First-principles data

HSE06 run on strontium tungsten oxide [I41/amd, #141] finished: E_f = -2.66 eV per atom; vs measured: SrWO4 (I41/a): formation enthalpy -1639 kJ/mol (298 K, Barin's thermochemical tables)
PBEsol run on RuCoNi2 [P-6m2] finished: E_f = 0.13 eV per atom
rev-vdW-DF2 run on Cd4SnS5 [I4/mmm] (remark: doubtful: it includes the strain energy of another functional's geometry) finished: E_f = -0.64 eV per atom
r2SCAN run on Co5Se8 [F-43m] finished: E_f = -0.30 eV per atom